DFT results

compound & space group & case & experimental value & functional & remark & ΘD (elastic) [K] \\
\hline
scandium aluminate (ScAlO3) & R3c & - & - & PBEsol & - & 779.7 \\
ordered Cd0.5Hg0.25Zn0.25Te & P3m1 & P3m1 order with 30% unlike pairs & - & Stillinger-Weber (force field) & - & 178.0 \\
TiVC2 & P4/mmm & - & - & PBE & - & 948.5 \\
beta-cobalt & - & - & Debye temperature 410 K (cubic) & r²SCAN & - & 511.0 \\
CuAl3 & P4/mmm & - & - & PBEsol & - & 503.6 \\
NbCo3 & Pm-3m & on the lattice of NbZn3 & - & PBEsol & - & 350.8 \\
SnGeSi4N8 & Pm & - & - & MACE-MPA-0 (machine-learned potential) & - & 626.1 \\
KBaI3 & Pnma & - & - & PET-OMat-S+D3(BJ) (machine-learned potential) & - & 96.31 \\
thallium metal (Tl) & P63/mmc & - & Debye temperature 96 K (hexagonal) & revPBE & - & 70.95 \\
Si & Ia-3 & - & Debye temperature 517 K (polycrystal, calorimetric, low-temperature heat capacity) & PBE & doubtful & 633.0 \\
B2 LuAu & - & - & - & PBE & - & 196.2 \\
Ga5AlSb6 & Cm & - & - & PET-OMat-S+D3(BJ) (machine-learned potential) & - & 256.4 \\
ordered MgS0.8Se0.2 & I4/mmm & - & - & LDA & - & 535.5 \\
PbCuO2 & P4/mmm & - & - & PBE & - & 320.2 \\
LuPb2TaO6 & R3 & - & - & PBEsol & - & 275.4 \\
KSnP & P63mc & - & - & r²SCAN & - & 260.9 \\
SnSiO4 & I41md & - & - & PBEsol & - & 598.9 \\
CuMnOS & Pm & - & - & PET-OMat-S (machine-learned potential) & doubtful & 284.1 \\
ordered PbZr0.5Ti0.5O3 & P4/mmm & started as P4/mmm & - & PBE & - & 450.3 \\
La2SSe2 & P-6m2 & - & - & PBE+D4 & - & 153.8 \\
Al & Fm-3m & - & Debye temperature 398 K (calorimetric, fitted to heat capacity curve) & PBE & - & 422.9 \\
D022 titanium trialuminide & - & - & Debye temperature 681 K (single crystal, 295 K, from elastic constants, ultrasonic velocities) & r²SCAN & - & 697.7 \\
CoNiAl2 & Fm-3m & - & - & r²SCAN & - & 627.1 \\
ordered AlP0.5As0.5 & P3m1 & - & - & LDA & - & 449.4 \\